Computed values

We ran vdW-DF3-opt2 on Zr₆MnCu (Cmmm, No. 65) and found that its calculated VBM–CBM gap is 0.00 eV.

When Bi₆SbAs₃Se₄ (P1, No. 1) is calculated with LDA (remark: doubtful: it includes the strain energy of another functional's geometry), the ΔH_mix relative to Bi₃Sb₂Se₂ (C2/m) and Bi₃As₂Se₂ (C2/m) is 4.102 meV/atom.

When Fe₅Sb₄ (I4/m, No. 87) is calculated with r2SCAN, the magnetic moment is 1.24 μB per atom.

We ran r²SCAN+rVV10 on the (11-20) surface of SrNiSi2 (R3m) (9.7 Å film) (remark: doubtful) and found that its DOS within ~0.2 eV of EF is 0.463 states/eV per atom.

When Cr₂MnZnF₈(100) surface (C2/m, No. 12) (slab thickness = 3.4 Å) is calculated with PBEsol (remark: not the ground state), the surface energy γ is 0.50 J/m^2.

When the neutral point defect N(P) in Al₅NP₄ (I4̄, No. 82) (30-atom simulation cell, with respect to the elemental phases) is calculated with PBEsol, the ΔEf is -0.46 eV.

Measurements on PbSnS3 (Pnma) find a band gap of 1.05 eV (orthorhombic). We ran LDA on suredaite (PbSnS₃) and found that its calculated direct gap Eg,dir is 0.704 eV.

When the (11-20) surface of Ca2SnTe3 (P-3m1) (13.4 Å film) is calculated with HSE06, the calculated direct gap Eg,dir is 1.821 eV.

When CdHgZnS₃ (P2₁, No. 4) is calculated with r²SCAN+D3(BJ), the hole effective mass (harmonic mean over directions) is 0.341 m_e.

When CdHgZn₃Te₅ (Cm, No. 8) is calculated with Stillinger-Weber (force field), the cell volume per atom is 30.4 Å3/atom.

When the neutral point defect Va(Se) (site 3 of 3) in a sheet of V₂Se₃ (30-atom supercell) is calculated with HISS, the calculated maximum gap around the Fermi energy is 0.359 eV and the calculated E_LUMO − E_HOMO is 0.359 eV.

When the (010) surface of AgCu5 (Cmmm) (10.9 Å film) is calculated with HSE06 (remark: doubtful: it includes the strain energy of another functional's geometry), the surface energy γ is 1.40 J/m^2.

When Ti₃Ga(001) surface (Pmmn, No. 59) (slab thickness = 10.2 Å) is calculated with HSE06, the DOS within ~0.2 eV of EF is 0.604 states/eV per atom.

We ran HSE06 on BiInSe₃ (Pnma, No. 62) and found that its formation energy is -0.50 eV per atom.

When MgScGa (P6̄2m, No. 189) is calculated with SG4, the DOS within ~0.2 eV of EF is 0.274 states/eV per atom.

When In2Ga2AsSb3 (P3m1) is calculated with MACE-MPA-0 (machine-learned potential), the incompressibility is 46 GPa.

We ran rVV10 on the neutral point defect Cl(Se) in C₃Se₂Cl₄ (P2₁/m, No. 11) (36-atom supercell) and found that its cell spin magnetic moment is 1 Bohr magnetons and its maximum spin magnetic moment on a single atom is 0.169 Bohr magnetons.

When Sb₄Te₃(112̄0) surface (R3̄m, No. 166) (slab thickness = 8.6 Å) is calculated with HSE06, the E_vac − E_CBM is 4.42 eV.

We ran HISS on Y₄Co₄InGa (P4/m, No. 83) (remark: doubtful: it relaxed to a cell whose proportions differ from the given one's by over 8%) and found that its magnetic moment is 0.47 μB per atom.

When the point defect Ge(Ga) (14-fold site) in Ru₃PtGa₄ (R3̄m, No. 166) (1 out of 16) is calculated with GAM (remark: doubtful: it includes the strain energy of another functional's geometry), the substitution energy is 0.07 eV.

When CdHgZnSe₃(010) surface (Cm, No. 8) (slab thickness = 4.2 Å) is calculated with HSE06, the calculated VBM–CBM gap is 2.56 eV.

When Ca₄PdN₂ (Cmcm, No. 63) is calculated with HSE06, the calculated maximum gap around the Fermi energy is 0.684 eV and the calculated E_LUMO − E_HOMO is 0.684 eV.

When UNi₂As₂(100) surface (P4/nmm, No. 129) (slab thickness = 8.3 Å) is calculated with HSE06, the DOS within ~0.2 eV of EF is 0.220 states/eV per atom, the spin polarization near the Fermi level is 28.37 % and the maximum spin magnetic moment on a single atom is 2.432 Bohr magnetons.

We ran HSE06 on the (001) surface of Ti2NbGe6 (C222) (6.7 Å film) and found that its DOS within ~0.2 eV of EF is 0.645 states/eV per atom.

We ran HSE06 on Mg₂GeSiO₆(010) surface (P2₁/c, No. 14) (slab thickness = 7.6 Å) and found that its calculated VBM–CBM gap is 4.41 eV.

When the neutral point defect Pt(Ge) in NbPtGe (P6̄m2, No. 187) (36-atom supercell) is calculated with rev-vdW-DF2, the DOS within ~0.4 eV of EF is 0.648 states/eV per atom.

When TiWMoAl(110) surface (F4̄3m, No. 216) (slab thickness = 8.8 Å) is calculated with LDA, the calculated VBM–CBM gap is 0.00 eV.

We ran mBEEF on the point defect Se(C) (next to 6 Ta) in Ta₂Nb₃C₂N₃ (P3m1, No. 156) (1 out of 8) (remark: doubtful: it includes the strain energy of another functional's geometry) and found that its substitution energy is 1.72 eV.

We ran r2SCAN on the point defect Cd(Mn) in Sr₃MnN₃ (Cmcm, No. 63) (1 out of 4) and found that its lattice constant a is 9.023 Å, its lattice parameter b is 10.79 Å, its c-axis length is 5.342 Å, its average distance from the dopant site to its 3 nearest neighbors is 2.231 Å and its per-atom volume change ΔV/V0 is 3.765 %.

We ran SG4 on Mg2YAg (Cmcm) and found that its DOS within ~0.4 eV of EF is 0.633 states/eV per atom.

When Zr₃GaO (Cmcm, No. 63) is calculated with HSE06, the DOS within ~0.2 eV of EF is 0.386 states/eV per atom.

Experimentally, CrCoGe (P63/mmc) has a volume of 12.43 Å³/atom (300 K, diffraction). When CrCoGe (Cmcm, No. 63) is calculated with PBEsol, the cell volume per atom is 11.8 Å3/atom.